Computed values

NaSbTe<sub>2</sub> (R-3m, no. 166) | M06-SX | calculated band gap: 1.35 eV [experiment: NaSbTe2 (alloy, Fm-3m): band gap 0.47 eV]
Mg<sub>2</sub>Si (Fm-3m, no. 225), biaxially strained by +1% in the (111) plane | r²SCAN | strain-induced change in total energy: 1.826 meV atom⁻¹ | half-trace of the in-plane stress tensor (compression negative): 1.362 GPa